Computed values

According to SCAN+rVV10, Fe₃S₄ (P6₃/m) has a density of states within about 0.4 eV of the Fermi level of 0.875 states/eV per atom, a spin polarisation near the Fermi level of -1.94 % and a largest spin moment on one atom of 3.214 μB. In the lab, Fe3S4 (Fd-3m) shows an ordered moment of 3.25 μB (for Fe, on the octahedral site, the larger of the two, at 10 K, by neutron powder diffraction). According to SOGGA, the (11-20) surface of AlCu₆Y₂ (P-3m1) (slab thickness = 10.7 Å) has a density of states within about 0.2 eV of the Fermi level of 0.615 states/eV per atom. According to PBEsol, double perovskite MnCoY₂O₆ has a magnetic moment of 0.60 μB per atom. According to r2SCAN+rVV10, SnInAu₄Sb₂ (I4/mmm) has a density of states within about 0.4 eV of the Fermi level of 0.444 states/eV per atom. At the HSE06 level, the (100) surface of LiFeCl4 (I-4) (8.4 Å film) shows a largest spin moment on one atom of 3.862 μB. At the r2SCAN level, the (110) surface of Ba2YOsO6 (Fm-3m) (5.9 Å film) (remark: not the ground state) shows a magnetic moment of 0.30 μB per atom. According to LDA, the (100) surface of CdMgSSe (Pmn2₁) (slab thickness = 10.4 Å) (remark: doubtful: it includes the strain energy of another functional's geometry) has a surface energy of 0.51 J/m². At the TM level, Al₂GaN₃ (I-4m2) shows a calculated smallest direct gap of 3.281 eV. Experimentally, Al2GaN3 (alloy, P63mc) has a band gap of 4.87 eV (film, optical transmittance and reflectance). At the PBEsol level, K₄Si₂As₃P (Cm) shows a volume of 28.3 Å³ per atom. At the PET-MAD-S 1.6 (machine-learned potential) level, Zr substituting for Ta (site 1 of 3) in TaMoC2 (P3) (1 in 9) shows a substitution energy of 0.33 eV. According to PBEsol, the neutral Ir self-interstitial (Irᵢ) in Al₃Ir₂ (P-3m1) (Al-rich case, periodic cell with 45 atoms) has a formation energy of -0.31 eV. At the r2SCAN level, the (110) surface of Al₂CuIr (Cmme) (slab thickness = 6.4 Å) shows a surface energy of 1.78 J/m². According to PBEsol, Mg substituting for Zn in ZrAgZn2 (Fm-3m) (1 in 16) has a substitution energy of 0.47 eV. According to PBEsol, the (11-20) surface of Sn₂Zn₂CaSr (P3m1) (slab thickness = 9.3 Å) has a mean distance to the nearest neighbour of 2.827 Å, a distance between the film's outermost nuclei of 7.290 Å and a shortest distance between two atoms of 2.678 Å. At the HSE06 level, the neutral Ni self-interstitial (Niᵢ) in half-Heusler BiNiGd (cell size N_atoms = 24) (remark: doubtful) shows a net spin moment of the cell of 56.25 μB and a largest spin moment on one atom of 6.936 μB. At the MACE-MPA-0+D3(BJ) (machine-learned potential) level, S substituting for O (site 2 of 2) in CuGaO2 (Pna21) (1 in 16) shows a substitution energy of 1.44 eV. According to HSE06, Na₃Rb₂Br₅ (C2/m) has a calculated smallest direct gap of 5.095 eV. According to r2SCAN, a neutral Zn vacancy (site 2 of 6) in BeZn6S4Te3 (Cm) (28-atom cell, from the pure elements) has a formation energy of 2.64 eV. According to HSE06, the (100) surface of Ti5WGe2Si2 (Cmmm) (3.5 Å film) (remark: doubtful: it includes the strain energy of another functional's geometry) has a surface energy of 1.93 J/m². According to MACE-MPA-0 (machine-learned potential), AlMn₅Nb₄ (P4/mmm) (remark: without LO-TO splitting) has a highest zone-center phonon of 305 cm⁻¹. According to HSE06, TiZr₃HfN₅ (I4mm) has a density of states within about 0.4 eV of the Fermi level of 0.302 states/eV per atom. At the MACE-MPA-0 (machine-learned potential) level, GaPt₂Fe (I4/mmm) shows a formation energy of -0.41 eV per atom. At the r2SCAN level, substitutional Zn on the Tl site (ZnTl) (site 2 of 2) in Tl₂ScLaSe₄ (P2/m) (substituted fraction x = 1/8) shows a lattice constant a of 7.246 Å, a lattice constant b of 4.174 Å, a lattice constant c of 8.075 Å, a mean distance from the doped site to its 6 nearest neighbours of 3.173 Å and a change in volume per atom of -0.537 %. According to HSE06, the (010) surface of AgCs₂Cl₇ (I4/mmm) (slab thickness = 3.8 Å) has a mean distance to the nearest neighbour of 2.523 Å, a distance between the film's outermost nuclei of 3.230 Å and a shortest distance between two atoms of 2.274 Å.